Simulation summary

formula; symmetry; experimental value; functional; result
Ca3Ti2O7; Cmc21; band gap = 3.94 eV (single crystal, 300 K, optical absorption); HSE06 hybrid DFT; theoretical lowest direct bandgap 4.10 eV
Cs2SrTa2O7; C2/c, No. 15; -; r2SCAN meta-GGA; ε(0) 8